Simulation summary

We ran r²SCAN+rVV10 on monoclinic europium oxyhydroxide (remark: the magnetic order is undecided) and found that its magnetic moment per atom is 0.00 μ_B/atom.
When Mn2Cu3Al [P63/mmc] is calculated with DFT-r2SCAN, the ρ_calc is 6.84 g cm⁻³, the cohesion energy is 3.81 eV per atom and the DOS at the Fermi level is 0.19 per eV per atom.
We ran DFT-HSE06 on BaLaPS [Pnma] and found that its calculated direct band gap is 1.48 eV.
We ran DFT-r2SCAN on Ti4FeB6 [Cmmm, orthorhombic] (remark: the magnetic order is undecided) and found that its magnetic moment per atom is 0.05 μ_B/atom.
We ran DFT-r2SCAN on Ru2TaIn [Fm-3m, cubic] and found that its formation energy from the elements is -0.43 eV per atom.
When YPdPb [P-62m] is calculated with PBEsol, quasi-harmonic to first order, the orientationally averaged linear TEC α at T = 300 K (GGA-PBEsol) is 13.5 ppm/K, the DFT-PBEsol average linear TEC in the range 300–1000 K is 14.0 ppm/K, the mode-averaged Grüneisen parameter at 300 K calculated with the PBEsol functional is 2.02, the PBEsol thermal pressure coefficient at 300 K is 3.74 MPa/K, the PBEsol linear CTE along a at 300 K is 17.0 ppm/K and the b-axis coefficient of thermal expansion αb at 300 K calculated with PBEsol is 17.0 ppm/K.
When AsSeI [P21/m] is calculated with DFT-PBE, the calculated direct band gap is 1.44 eV.
When tantalum oxynitride [Pca2_1, orthorhombic] is calculated with DFT-HSE06, the calculated direct band gap is 2.93 eV and the ρ_calc is 11.31 g cm⁻³. In experiments on TaON (C2/m), the smallest direct gap is 2.59 eV (powder, optical).
When vanadium phosphorus trisulfide [R-3, rhombohedral] is calculated with r²SCAN+rVV10, the magnetic moment per atom is 0.00 μ_B/atom.
We ran r²SCAN+rVV10 on EuPO2N [Cmc21] and found that its atomic volume is 13.4 Å³ per atom.
When rubidium selenide [Pnma, orthorhombic] is calculated with r²SCAN+rVV10, the calculated band gap is 2.31 eV.
We ran r²SCAN+U on Cr3O4(OH)2 [Cm] and found that its site magnetic moment (max.) is 2.35 Bohr magnetons, its magnetisation μ0M is 0.98 T and its energy advantage of parallel spin alignment over the best alternative arrangement is 5 meV per magnetic atom.